We ran TPSS on Rh₃Pb₂S₂ [R-3m, #166] (-0.8% biaxial strain in the (0001) plane) and found that its density of electronic states g(E) within roughly 0.2 eV on either side of the Fermi level is 0.512 states/eV per atom. We ran r²SCAN on BeCu2GeS4 [I-4] and found that its lowest photon energy hν with α ≥ 10 μm⁻¹ is 1.997 eV, its R(589 nm) is 33.63 %, its RI at 589 nm is 3.547, its optical constant k at λ = 589 nm is 0.838, its RI at 193 nm is 2.325 and its optical constant k at λ = 193 nm is 1.244. We ran HSE06 on Sr₂CdH₆ [I4/mmm, #139] (on the lattice of Ba2CdH6) and found that its computed minimum vertical band gap is 3.486 eV. When Ti2Co3Sn2 [R3m] is calculated with BEEF-vdW, the density of electronic states g(E) within roughly 0.2 eV on either side of the Fermi level is 0.605 states/eV per atom, the near-EF spin polarization is 96.33 % and the maximum local spin moment is 0.706 μ_B. When Zr4NiGaN2 [P-6m2] (+1.5% biaxial strain in the (0001) plane) is calculated with MACE-MPA-0 (machine-learned potential), the volume is 16 Å³/atom. When CdYCu₄ [F-43m, #216] is calculated with PBEsol, the ρ_calc is 8.415 g/cm^3, the mean nearest-neighbour distance is 2.647 Å, the cell length a is 7.111 Å and the average of the 16 shortest interatomic distances from the Cd site is 2.979 Å. We ran HSE06 on Cs₂SCl₂Br₄ [I4/mmm, #139] and found that its computed minimum vertical band gap is 2.841 eV and its mh* (harmonic average over directions) is 1.730 m_0. We ran PBEsol on ZrVTi₂Si₄ [Pmmm, #47] and found that its E_form is -0.5 eV per atom. When Mg₄ZrAg₅ [P4/mmm, #123] (-1% biaxial strain in the (110) plane) is calculated with PBEsol, the volume is 18 Å³/atom. When Co2PdGeSi2 [P4/mmm] is calculated with PBEsol, the R(589 nm) is 53.08 %, the RI at 589 nm is 2.395, the optical constant k at λ = 589 nm is 2.982, the RI at 193 nm is 1.983 and the optical constant k at λ = 193 nm is 2.925. We ran PBEsol on BeCd₄Te₅ [I-4, #82] and found that its bulk modulus B0 is 45 GPa. We ran HSEsol+SOC on Nb₄Ta₃Mo₂ [P-3m1, #164] (at 8 GPa) (remark: doubtful) and found that its density of electronic states g(E) within roughly 0.2 eV on either side of the Fermi level is 0.786 states/eV per atom. When RuNiCo6 [Pmm2] is calculated with MACE-MPA-0 (machine-learned potential), the volume is 11 Å³/atom. When Sr2ZrTiO6 [P4/mmm] is calculated with PBEsol, the volume is 13 Å³/atom. We ran r2SCAN+rVV10 on Ba₂AgTl₄Al₃ [P-4m2, #115] and found that its E_form is -0.2 eV per atom. When Zn₃CdBi [P2₁/m, #11] is calculated with PBEsol, the volume is 19 Å³/atom. We ran GLLB-SC on chalcopyrite magnesium germanium arsenide (+2.4% biaxial strain in the (100) plane) and found that its mh* (harmonic average over directions) is 0.208 m_0. When InMnAu₂ [Fm-3m, #225] is calculated with TM, the volume is 17 Å³/atom. When hcp Pt [P63/mmc] is calculated with r²SCAN (remark: doubtful), the density of electronic states g(E) within roughly 0.2 eV on either side of the Fermi level is 1.660 states/eV per atom. We ran r2SCAN+D3(BJ) on SeO2 [Pmc21] (+1.5% biaxial strain in the (100) plane) and found that its volume is 14 Å³/atom. Measurements on unstrained SeO2 (P42/mbc) find a volume of 14.65 Å³/atom (173 K, diffraction). When BaNiSn₃ [I4mm, #107] is calculated with HSE06, the density of electronic states g(E) within roughly 0.2 eV on either side of the Fermi level is 0.294 states/eV per atom. We ran HSE06 on Be₂Cd₃SSe₄ [I-4m2, #119] (+3% biaxial strain in the (001) plane, other dimensions held) and found that its computed minimum vertical band gap is 1.928 eV, its E_strain is 14.75 meV/atom and its avg. in-plane stress (+ = tension) is 3.435 GPa. We ran r2SCAN-L on cubic perovskite potassium tantalate (-0.5% biaxial strain in the (110) plane) and found that its electron band mass is 0.42 m_0. When unstrained KTaO3 (perovskite, Pm-3m) is measured, the electron mass is 0.8 m_e (density-of-states, Seebeck coefficient). When MnPt₃Pd [Imm2, #44] is calculated with HSE06 (remark: not the ground state), the computed VBM–CBM gap is 0.0 eV.